SnV (P6/mmm, #191) by SCAN+rVV10 (remark: doubtful: it includes the strain energy of another functional's geometry) => enthalpy of formation -0.13 eV per atom
Sn3Ge3S2Te4 (Cm, #8) by DFT-HSE06 (remark: doubtful: it includes the strain energy of another functional's geometry) => enthalpy of formation -0.14 eV per atom
Ga2Fe12SiGe (I4/mmm, #139) by DFT (LDA) (remark: doubtful: it includes the strain energy of another functional's geometry) => enthalpy of formation -0.20 eV per atom
W2V2BC3 (Cm, #8) by DFT-PBEsol => enthalpy of formation 0.00 eV per atom
SnTaTi (I4/mmm, #139) by DFT-r2SCAN => enthalpy of formation -0.24 eV per atom
Ni2Rh7 (P-31m, #162) by DFT-PBEsol => enthalpy of formation 0.05 eV per atom
GaIn5NP4As (R3, #146) by DFT-HSE06 => enthalpy of formation -0.26 eV per atom
Zn2Cu4Ca (I4/mmm, #139) by DFT-r2SCAN => enthalpy of formation -0.13 eV per atom
Mo3Nb2S7Se3 (Cm, #8), freestanding sheet, 1 monolayer by PET-MAD-S 1.6 (machine-learned potential) (remark: doubtful: it includes the strain energy of another functional's geometry) => enthalpy of formation -1.01 eV per atom
Ni3PtFe3 (I4mm, #107) by r²SCAN+rVV10 (remark: doubtful: it includes the strain energy of another functional's geometry) => enthalpy of formation -0.07 eV per atom
CuO (I4/m) by WC (remark: doubtful: it includes the strain energy of another functional's geometry) => enthalpy of formation -0.50 eV per atom; vs lab value: CuO (C2/c): formation enthalpy -157 kJ/mol (298 K)
Ni3Nb (P6_3/mmc, #194) by r²SCAN+rVV10 => enthalpy of formation -0.27 eV per atom; vs lab value: Ni3Nb (Pmmn): formation enthalpy -130 kJ/mol (give or take 0.049, by calorimetry)